Simulation summary

formula	space group	system	theory	result	observed
orthorhombic TiNi₂Be₃	Pmn2₁, orthorhombic	-	r2SCAN	net magnetic moment μ 0.00 Bohr magnetons per atom	-
Rb3PO4	I-42m	-	r2SCAN	formation energy -2.28 eV atom⁻¹	-
monoclinic CsNaLa₂O₄	Pm, monoclinic	-	r2SCAN+rVV10	formation energy -2.81 eV atom⁻¹	-
CeAs	Fm-3m	-	r2SCAN+U	net magnetic moment μ 0.00 Bohr magnetons per atom	-
cubic cesium aluminate (CsAlO₂)	Fd3̄m, cubic	-	r2SCAN	formation energy -2.77 eV atom⁻¹	-
tetragonal Fe₄Ni₅Ge₃	I4̄m2, tetragonal	-	r2SCAN	largest site-resolved magnetic moment 3.04 μ_B; volume magnetization μ0M 1.05 T; absolute spin polarisation at the Fermi level 26 %; ferromagnetic stabilization energy relative to the lowest competing magnetic order 6 meV per magnetic atom	-
tetragonal Cu₂CoSiS₄	I4̄2m, tetragonal	-	r2SCAN	V/N 17.6 Å³/atom	volume = 17.87 Å³/atom (diffraction)
monoclinic PbSeS₆	C2, monoclinic	-	PBE	V/N 30.6 Å³/atom	-
tetragonal Ba₂FeTiO₆	I4/mmm, tetragonal	-	r2SCAN	net magnetic moment μ 0.00 Bohr magnetons per atom	-
rhombohedral CaCu₃As₂	R3̄m, rhombohedral	-	HSE06+D3	theoretical E_gap 0.00 eV	-
orthorhombic ZnB₂C₂	Pnnm, orthorhombic	-	HSE06	theoretical Eg^dir 1.98 eV	-
tetragonal FeNiBe₄	P4/mmm, tetragonal	no spin	r2SCAN	formation energy -0.11 eV atom⁻¹	-